When Al4Ni5Mo (space group P4/mmm, #123) (under biaxial strain of +0.5% in the (001) plane) is calculated with DFT-PBEsol, the density of states within about 0.2 eV of the Fermi level is 0.612 states/eV per atom, the energy relative to the unstrained cell is 0.147 meV/atom and the mean in-plane stress, positive in tension is 0.706 GPa.
We ran r2SCAN+rVV10 on Mn6SiGeC2 (space group I-42m, #121) (under biaxial strain of +3% in the (001) plane) and found that its density of states within about 0.2 eV of the Fermi level is 0.459 states/eV per atom, its spin polarisation near the Fermi level is -10.09 %, its largest spin moment on one atom is 3.159 μB, its energy relative to the unstrained cell is 25.19 meV/atom and its mean in-plane stress, positive in tension is 10.65 GPa.
We ran DFT-r2SCAN on iron vanadate (FeVO4) (space group Cmmm, #65) (remark: doubtful: the cell may not be fully relaxed) and found that its density of states within about 0.2 eV of the Fermi level is 0.200 states/eV per atom, its spin polarisation near the Fermi level is 5.52 % and its largest spin moment on one atom is 3.783 μB. Measurements on FeVO4 (P-1) find an ordered moment of 4.51 μB (for Fe, the largest of three sites, along the ellipse's major axis, at 2 K, by neutron diffraction).
When PbGa2Y3Ge (space group Cm, #8) is calculated with DFT-PBEsol, the density of states within about 0.2 eV of the Fermi level is 0.609 states/eV per atom.
When GaIrCa2O6 (space group C2/m, #12) is calculated with DFT-PBEsol (remark: doubtful: two programs disagree under PBEsol), the density of states within about 0.2 eV of the Fermi level is 0.551 states/eV per atom and the spin polarisation near the Fermi level is -33.70 %.
When Os3Mo (space group Pmmn, #59) is calculated with DFT-HSE06, the density of states within about 0.2 eV of the Fermi level is 0.626 states/eV per atom.
We ran TASK on CuPdPtMn (space group F-43m, #216) (remark: not the ground state) and found that its density of states within about 0.2 eV of the Fermi level is 0.199 states/eV per atom, its mean Fermi velocity is 9.320 10⁵ m/s, its spin polarisation near the Fermi level is -7.05 % and its largest spin moment on one atom is 4.218 μB.
When CeAg3As2 (space group P-3m1) is calculated with r2SCAN+SOC, the density of states within about 0.2 eV of the Fermi level is 1.011 states/eV per atom, the largest spin moment on one atom is 0.905 μB and the largest orbital moment on one atom, in size is 0.364 μB.
When Ta2WSi2C5 (space group R3m, #160) is calculated with DFT-r2SCAN, the density of states within about 0.2 eV of the Fermi level is 0.362 states/eV per atom.
We ran LDA+U on Sr2Zn2GeSn (space group P-6m2, #187) and found that its density of states within about 0.2 eV of the Fermi level is 0.291 states/eV per atom.
When In2Au3 (space group Fddd, #70) is calculated with AM05, the density of states within about 0.2 eV of the Fermi level is 0.298 states/eV per atom.
We ran OFR2 on Mo5Ta3 (space group Imm2, #44) ((100) plane strained biaxially by +2%, remaining dimensions unchanged) and found that its density of states within about 0.2 eV of the Fermi level is 0.535 states/eV per atom.
We ran DFT (LDA) on Mo2TaS3Se3 (space group Cm, #8) ((001) plane strained biaxially by +1.5%, remaining dimensions unchanged) and found that its density of states within about 0.2 eV of the Fermi level is 0.346 states/eV per atom.
When Sn2MoS4Se2 (space group C2/m, #12) is calculated with rev-vdW-DF2, the density of states within about 0.2 eV of the Fermi level is 0.558 states/eV per atom.
When GaCu2Mn (space group P4/mmm, #123) is calculated with DFT-PBEsol (remark: not the ground state; doubtful: it relaxed to a cell whose proportions differ from the given one's by over 8%), the density of states within about 0.2 eV of the Fermi level is 0.588 states/eV per atom, the mean Fermi velocity is 3.273 10⁵ m/s, the spin polarisation near the Fermi level is -49.71 %, the shear modulus (Hill average) is 67.61 GPa, the Young's modulus (Hill average) is 175.8 GPa and the largest spin moment on one atom is 2.534 μB.
When CS2 (space group P63/mmc) is calculated with r2SCAN+rVV10, the density of states within about 0.2 eV of the Fermi level is 0.543 states/eV per atom and the energy relative to the Cmce structure is 1520 meV/atom.